B2 CoAl (space group Pm-3m) by HSE06 => compression modulus 205 GPa; vs experiment: bulk modulus 162 GPa
Cd<sub>3</sub>Hg<sub>3</sub>S<sub>2</sub>Se<sub>4</sub> (space group P3m1) by SevenNet-0 (machine-learned potential) => compression modulus 45 GPa
Cs2Hg2S3 (space group C2/m) by PET-OMAD-S (machine-learned potential) => compression modulus 23 GPa
LaLuP<sub>2</sub> (space group Imma) by MACE-MPA-0 (machine-learned potential) => compression modulus 80 GPa
Sb<sub>2</sub>S<sub>2</sub>Se (space group R-3m) by rev-vdW-DF2 => compression modulus 37 GPa
Nb<sub>2</sub>ZnAl<sub>3</sub> (space group R-3m) by MACE-MPA-0 (machine-learned potential) => compression modulus 156 GPa
Al<sub>2</sub>V<sub>3</sub>Mo<sub>2</sub> (space group R-3m) by PBEsol => compression modulus 192 GPa
L12 VIr<sub>3</sub>, 2 GPa by PET-OMAD-S (machine-learned potential) => compression modulus 328 GPa
FeCo<sub>3</sub>Ni<sub>3</sub> (space group I4mm) by PET-OMat-S (machine-learned potential) => compression modulus 171 GPa
Cr<sub>2</sub>NbVO<sub>8</sub> (space group Pmmm) by PET-OMat-S (machine-learned potential) => compression modulus 198 GPa
Sc2BiS (space group R-3m) by r2SCAN => compression modulus 80 GPa
Lu2Pd3ZnSi4 (space group P-4m2) by MACE-MPA-0 (machine-learned potential) => compression modulus 127 GPa
In<sub>2</sub>Si<sub>4</sub>O<sub>11</sub> (space group P-1) by MACE-MPA-0+D3(BJ) (machine-learned potential) => compression modulus 75 GPa
CaScPd<sub>2</sub>As<sub>2</sub> (space group P-3m1) by PET-OMat-S (machine-learned potential) => compression modulus 81 GPa
Li<sub>2</sub>Pt<sub>2</sub>Ga (space group Immm) by PET-MAD-S 1.6 (machine-learned potential) => compression modulus 71 GPa
AuCu<sub>5</sub>Sn<sub>6</sub> (space group C2/m) by PET-MAD-S 1.6 (machine-learned potential) => compression modulus 84 GPa
V8CrTa (space group C2/m) by MACE-MPA-0 (machine-learned potential) => compression modulus 187 GPa
SnTiBr6 (space group C2/m), on the lattice of SnZrBr6 by r2SCAN+D3(BJ) => compression modulus 12 GPa
ordered Mo<sub>1.5</sub>W<sub>0.5</sub>TiC<sub>3</sub> (space group P-3m1) by PBEsol => compression modulus 333 GPa
Y<sub>3</sub>ScGa<sub>4</sub>O<sub>12</sub> (space group Pm), at the lattice parameters of Y<sub>3</sub>ScAl<sub>4</sub>O<sub>12</sub> by r2SCAN => compression modulus 278 GPa
Gd<sub>2</sub>Pt<sub>5</sub>Si<sub>2</sub> (space group P4/mmm) by r2SCAN => compression modulus 162 GPa
ordered VPdGe<sub>0.5</sub>Si<sub>0.5</sub> (space group Pmc2<sub>1</sub>) by PBEsol => compression modulus 186 GPa
ZrTiMoCo (space group P4mm) by PET-OMat-S (machine-learned potential) => compression modulus 154 GPa
NbPt<sub>2</sub>Co (space group P4/mmm) by r2SCAN => compression modulus 269 GPa
MoTaS<sub>4</sub> (space group Pmmn) by r2SCAN+D3(BJ) => compression modulus 58 GPa
V<sub>4</sub>PbSiN<sub>2</sub> (space group P2/m) by r2SCAN => compression modulus 143 GPa
KNaPH (space group P3m1) by AM05 => compression modulus 17 GPa
ZrInSn (space group Cmcm) by PET-MAD-S 1.6 (machine-learned potential) => compression modulus 82 GPa
Ni<sub>3</sub>FePt<sub>4</sub> (space group P4/mmm) by PBEsol => compression modulus 244 GPa
C<sub>6</sub>H<sub>8</sub>Br<sub>4</sub>Hg<sub>2</sub>N<sub>2</sub> (space group P-1) by HSE06+D3(BJ) => compression modulus 11 GPa
SbI<sub>3</sub> (space group P-31m) by rVV10 => compression modulus 15 GPa
FeIr<sub>3</sub> (space group Pm-3m) by PET-OMat-S (machine-learned potential) (remark: not the ground state) => compression modulus 150 GPa